tetragonal La2NiGa [P4/mmm, tetragonal] by r2SCAN+rVV10 -> E_form -0.37 eV atom⁻¹
delta-AuSn [P63/mmc], -1% uniaxial strain along [0001] by DFT-PBEsol -> V/N 22.4 Å³ per atom [experimental value: unstrained AuSn (P63/mmc): volume 22.35 Å³/atom (diffraction)]